Calculated properties

Calculations on LaSr4 (R-3m, No. 166) with r2SCAN yield an atomic volume of 50.4 Å^3/atom.
With r2SCAN, we obtain for Ag2CdGeS3Se (Cm, No. 8) an atomic volume of 23.8 Å^3/atom.
Calculations on In2Ga2P3As (Fmm2, No. 42) with HISS yield an atomic volume of 23.1 Å^3/atom.
Calculations on A15 Mo3Pt (Pm-3n) with optB86b-vdW yield an atomic volume of 15.5 Å^3/atom. In experiments on it, the volume is 15.50 Å³/atom (diffraction).